* Cd<sub>2</sub>Zn<sub>6</sub>S<sub>7</sub>Se (P3m1), neutral Zn vacancy (site 3 of 6), 48-atom host supercell: PBEsol mean outward shift of the defect site's first shell of neighbours -0.018 Å, largest shift of a host atom 0.127 Å
* alpha-KHF2 (I4/mcm), Rb substituting for K, 1 in 8: r2SCAN lattice constant a 5.636 Å, lattice constant c 6.774 Å, mean distance from the doped site to its 8 nearest neighbours 2.824 Å, change in volume per atom 2.068 %
* SnPtS4 (C2/m), sheet, 2 layers: HSE06@PBE ionization energy 6.64 eV
* BP (I-4m2), neutral B vacancy, 32-atom simulation cell, +1.6% equibiaxial strain parallel to (001): PBE mean outward shift of the defect site's first shell of neighbours 0.032 Å, largest shift of a host atom 0.051 Å
* Ga<sub>2</sub>AlAs<sub>2</sub>Sb (P3m1), neutral Sb self-interstitial, 24-atom supercell, elemental reference states: PBE (remark: doubtful) defect formation energy 3.10 eV
* MoSTe (R3m), two-dimensional structure, 2 ML: LDA (remark: doubtful) work function 3.61 eV
* GeSb<sub>2</sub>Se<sub>4</sub> (R3m): LDA (remark: doubtful: the gap is so narrow that the bands may be inverted) mean electron mass 0.14 m_e
* TiMoN<sub>2</sub>(10-10) surface (P-3m1), slab thickness = 4.9 Å: LDA density of states within about 0.2 eV of the Fermi level 0.522 states/eV per atom
* WMo<sub>2</sub>SnTe<sub>8</sub> (Pm): PBE+D3(BJ) energy of formation -0.07 eV/atom
* ZrSnS<sub>3</sub>Se (P3m1), neutral S vacancy (site 2 of 3), 24-atom host supercell: PBE+D3(BJ) (remark: doubtful: the moment doesn't fit the electron count, so bands are partly filled on this k-mesh) computed widest gap near the Fermi level 0.558 eV, computed gap between filled and empty levels 0.000 eV
* YAlSc<sub>8</sub>N<sub>10</sub> (Cmmm): PET-OMat-S (machine-learned potential) volume 11.6 Å³/atom
* Li4NF (I41/a), O substituting for N, 1 in 8: mBJ (remark: doubtful: the moment doesn't fit the electron count, so bands are partly filled on this k-mesh) net spin moment of the cell 0.778 μB, largest spin moment on one atom 0.022 μB
* HfTiS4 (P3m1), In substituting for Ti, 1 in 4: r2SCAN+D3(BJ) substitution energy 3.74 eV
* PbSiC<sub>2</sub> (R3m), neutral Si-on-Pb antisite, biaxial ε<sub>∥</sub> = -1%, (0001) plane in the ordered lattice's basis, cell size 28 atoms: HSE06@PBE computed widest gap near the Fermi level 1.428 eV, computed gap between filled and empty levels 1.428 eV
* LiAgF<sub>4</sub>(001) surface (P2<sub>1</sub>/c), slab thickness = 12.1 Å: PBE+D3(BJ) (remark: doubtful: it includes the strain energy of another functional's geometry) surface energy 0.35 J/m2
* 1T-TiSe<sub>2</sub>: rev-vdW-DF2 density of states within about 0.2 eV of the Fermi level 0.313 states/eV per atom, mean Fermi velocity 3.843 10⁵ m/s
* In<sub>3</sub>Ga<sub>2</sub>As<sub>5</sub>(11-20) surface (Cm), slab thickness = 6.3 Å: PBEsol surface energy 0.59 J/m2
* CdGeN<sub>2</sub>(11-20) surface (P3m1), slab thickness = 9.8 Å: PBEsol (remark: doubtful: the gap is so narrow that the bands may be crossed or inverted) computed band gap 0.11 eV
* TaSnS<sub>4</sub> (P2/m): PBE+D3(BJ) (remark: without LO-TO splitting) top optical phonon 343 cm-1
* ZrMn<sub>2</sub> Laves phase: PBEsol energy of formation -0.23 eV/atom; vs experiment: formation enthalpy = -74.1 kJ/mol (powder, high-temperature direct synthesis calorimetry)
* WMoO<sub>6</sub>, Nb at the W position in a sheet, substituted fraction x = 1/4: PBEsol (remark: doubtful) work function 9.13 eV
* Nb<sub>3</sub>W (Fm-3m), In at the W position, substituted fraction x = 1/8: PBE substitution energy 0.28 eV
* ScNbO4 (I-4m2): MACE-MPA-0 (machine-learned potential) volume 13.7 Å³/atom
* MoCrB<sub>2</sub> (I4<sub>1</sub>md): SevenNet-0 (machine-learned potential) (remark: without LO-TO splitting) top optical phonon 646 cm-1